We ran PBEsol on La2Rh3NiAs4 in P-4m2 and found that its formation energy from the elements is -0.95 eV/atom.
We ran r2SCAN on a neutral Se vacancy (V_Se) (next to 2 Hf and 1 Ta) in a sheet of HfZrTa2Se8 (36-atom simulation cell) and found that its thickness between the outermost atoms is 3.505 angstrom, its average outward displacement of the defect's nearest neighbors is 0.386 angstrom and its maximum host-atom displacement Δr_max is 0.423 angstrom.
We ran HSE12s on a (100) surface slab of Y2Zn2Al (slab thickness of about 10 Å, indexed in the ordered cell, Y atoms nearest the surface replaced with La) and found that its N(E) within ~0.2 eV of E_F is 0.862 states/eV per atom.
When Pt5Cu6Zn in Immm is calculated with PET-OMat-S (machine-learned potential), the bulk elastic modulus is 176 GPa.
When a neutral In vacancy (site 5 of 7) in In7N2PAs4 in Imm2 (28-atom cell, from the pure elements) is calculated with PET-OMat-S (machine-learned potential), the E_form is 3.10 eV.
We ran PBEsol on a (10-10) surface slab of Zr6Ga2Al (slab thickness of about 13 Å, indexed in the ordered cell, Ga atoms nearest the surface replaced with In) and found that its N(E) within ~0.2 eV of E_F is 1.318 states/eV per atom.
We ran SOGGA on a neutral In interstitial (In_i) in Ba3In4Ge2 in C2/m (27-site supercell, all Δμ = 0 relative to the elemental phases) (remark: doubtful: it includes the strain energy of another functional's geometry) and found that its E_form is 0.83 eV.
We ran r²SCAN-L on Nb substituting for Zn (Nb_Zn) in LN-type ZnSnO3 (substitution level 1/8) (remark: doubtful: it includes the strain energy of another functional's geometry) and found that its energy of substitution is 0.12 eV.
When a neutral Pt vacancy (V_Pt) (site 1 of 3) in Ca2Pt4AgGa3 in P-4m2 (30-site supercell, all Δμ = 0 relative to the elemental phases) is calculated with PBEsol, the E_form is 1.94 eV.
We ran r2SCAN on vanadium substituting for W in WAl12 in Im-3 (substitution level 1/4) (remark: doubtful) and found that its N(E) within ~0.4 eV of E_F is 0.353 states/eV per atom.
We ran MACE-MPA-0 (machine-learned potential) on Pd5AgSn3 in P63/mcm and found that its V/N is 17.7 Å³/atom.
When the (110) surface of NbRh2Al in P4/mmm (6.1 Å film) is calculated with HSE06, the N(E) within ~0.2 eV of E_F is 0.425 states/eV per atom.
When a neutral As vacancy (V_As) (next to 3 Al and 1 In) in ordered In0.25Al0.75As in I212121 (32-atom simulation cell) is calculated with HSE06 (remark: doubtful), the cell spin magnetic moment is 0.000 Bohr magnetons and the largest on-site spin moment is 0.000 Bohr magnetons.
When Pt5In2Ga in Pbam is calculated with PBEsol, the longitudinal wave speed c_L in a polycrystal is 3.826 km/s, the shear sound speed (polycrystalline) is 1.458 km/s and the Debye temperature from elastic constants is 195.4 K.
When S substituting for O (S_O) (3-fold site) in NaLa2C3O9F in P-6m2 (substitution level 1/27) is calculated with HSE06, the computed maximum bandgap in the neighbourhood of the Fermi energy is 5.150 eV and the computed ε(lowest unoccupied) − ε(highest occupied) is 5.150 eV.
We ran HSE06 on NaCl-type MgSe and found that its bulk elastic modulus is 66 GPa. As measured, it has a bulk modulus of 62.8 GPa (powder, energy-dispersive X-ray diffraction under pressure).
We ran rev-vdW-DF2 on Y substituting for Au (Y_Au) in A15 Ta3Au in Pm-3n (substitution level 1/8) (remark: doubtful: it includes the strain energy of another functional's geometry) and found that its energy of substitution is 2.32 eV.
We ran PBEsol on Sn substituting for Ti (Sn_Ti) (site 1 of 3) in Ti3NbAl2N2 in P3m1 (substitution level 1/12) and found that its N(E) within ~0.4 eV of E_F is 0.433 states/eV per atom.
When Li substituting for Ir in NbIr in P4/mmm (1 in 16) is calculated with PBEsol, the energy of substitution is 1.73 eV.
We ran PET-OMAD-S (machine-learned potential) on AgSbTe2 in Fd-3m and found that its formation energy from the elements is -0.08 eV/atom. Experiment gives AgSbTe2 (Fm-3m) a formation enthalpy of -44.5 kJ/mol (298 K, EMF).
We ran PBEsol on Cu substituting for Al (Cu_Al) in γ-TiAl in P4/mmm (substitution level 1/16) and found that its N(E) within ~0.4 eV of E_F is 0.915 states/eV per atom.
We ran HSE06 on S substituting for O (S_O) (next to 1 Ga and 2 Ta) in GaTaO4 in Cmmm (substitution level 1/16) and found that its unit-cell parameter a is 6.434 angstrom, its b is 7.346 angstrom, its unit-cell parameter c is 3.029 angstrom, its mean dopant–neighbour distance over the 3 closest atoms is 2.376 angstrom and its relative change in mean atomic volume is 9.587 %.
When Cd2Zn3S2Se3 in R3m is calculated with Stillinger-Weber (force field) (remark: without LO-TO splitting), the highest-frequency Γ mode without LO–TO splitting is 428 cm⁻¹.
We ran r2SCAN on CuCdHgAlS4 in I-4 and found that its computed VBM–CBM gap is 0.82 eV.
We ran r2SCAN on Ca substituting for Sr (Ca_Sr) (3-fold site) in Sr5Bi3 in P63/mcm (substitution level 1/20) and found that its energy of substitution is 0.17 eV.
We ran r2SCAN on Si5C7 in Pmm2 and found that its N(E) within ~0.4 eV of E_F is 0.108 states/eV per atom.
We ran PBEsol on a (110) film of Cs2NaTiBr6 (about 8 Å thick) and found that its electron affinity (EA) is 3.91 eV.
When LiAgCuTaTe4 in P222 is calculated with r2SCAN, the V/N is 31.6 Å³/atom.
When a (110) surface slab of LaAlGe (approximately 8 Å thick, with In on the outermost Al sites) is calculated with PBEsol, the N(E) within ~0.2 eV of E_F is 0.504 states/eV per atom.
When Fe3Co3Ni in I4mm is calculated with PET-OMat-S (machine-learned potential), the elastic constant C44 is 79.04 GPa, the Voigt-Reuss-Hill Poisson ratio ν_VRH is 0.357, the longitudinal wave speed c_L in a polycrystal is 5.268 km/s, the shear sound speed (polycrystalline) is 2.483 km/s and the Debye temperature from elastic constants is 371.6 K.
We ran MACE-MPA-0 (machine-learned potential) on Ni2CuAl4 in R-3m and found that its VRH shear modulus G is 66.98 GPa, its E_Hill is 172.2 GPa, its elastic constant C11 is 239.4 GPa, its elastic constant C12 is 97.81 GPa, its elastic constant C13 is 72.16 GPa and its elastic constant C33 is 244.5 GPa.
We ran HSE06 on a neutral Sc vacancy in ScHf2Ga9 in P4/mmm (48-atom cell, from the pure elements) (remark: doubtful: it includes the strain energy of another functional's geometry) and found that its E_form is 2.12 eV.